Calculated properties

Crystal	Space group	System	Theory	Remark	V/N [Å³/atom]	experiment
Ga₄TeSe₃	No. 156	(0001) in-plane biaxial strain of +1.6%	PBE+D3(BJ)	-	26.3	-
brannerite-type V₂ZnO₆	No. 12	-	DFT-r2SCAN	-	11.0	V2ZnO6 (C2): volume 11.07 Å³/atom (diffraction)
TaW2	Fmmm	-2% uniaxial strain along [100]	SevenNet-l3i5 (machine-learned potential)	-	16.7	-
AlN	P63/mmc	at 3 GPa	DFT (LDA)	-	13.5	AlN (P63mc) at ambient pressure: volume 10.43 Å³/atom (diffraction)
InGaAs2	Cm	Cm order with 61% unlike pairs	DFT-PBE	-	26.6	-
HfCrN2	P-3m1	-	DFT-PBE	-	10.7	-
Ga₂CuAgSe₄	No. 82	-	DFT-PBEsol	-	22.9	-
LaCu2	P6/mmm	at 4.5 GPa	DFT-PBEsol	-	18.6	LaCu2 (P6/mmm) at ambient pressure: volume 20.76 Å³/atom (diffraction)
SnGe	No. 12	-	DFT-PBEsol	-	22.6	-
InAl₃	No. 139	(001) in-plane biaxial strain of +2%	DFT-r2SCAN	doubtful: the k-mesh, or the interpolation on it, may be too coarse	18.8	-
Sr2TiRuO6	I4/m	+3% uniaxial strain along [001]	DFT-PBEsol	-	12.0	-
CuAu-ordered Ga₂PAs	-	-	PBE+D3(BJ)	-	21.6	-
D022 TaAl3	I4/mmm	-	PET-MAD-S 1.6 (machine-learned potential)	-	15.6	volume 15.75 Å³/atom (293 K, diffraction)
Ga4Sb3As	P-43m	-	DFT-PBEsol	-	27.1	-
NbZrV2Si4	Pmm2	-	DFT-PBEsol	-	14.8	-
ZnO	F-43m	-	DFT-PBE	-	12.4	ZnO (P63mc): volume 11.90 Å³/atom (293 K, diffraction)
Sn₃CoCsO₈	No. 8	-	PBE+U	-	14.1	-
NiPdPtFe	No. 47	(001) in-plane biaxial strain of +3%	MACE-MPA-0 (machine-learned potential)	-	14.1	-
PbGaAu₄	No. 146	-	DFT-PBEsol	-	19.5	-
ω-Ti	-	-	DFT-PBEsol	-	16.4	Ti (P63/mmc): volume 17.66 Å³/atom (diffraction)
Ag₂Mo₅	No. 69	(001) in-plane biaxial strain of -1.5%	EAM (force field)	-	16.0	-
WSSe	No. 160	-	PBE+D3(BJ)	-	18.5	-
Zn6MoWN8	Pm	-	MACE-MPA-0 (machine-learned potential)	-	12.6	-
Al₅InSb₆	No. 157	(10-10) in-plane biaxial strain of -2.4%	MACE-MPA-0+D3(BJ) (machine-learned potential)	-	29.1	-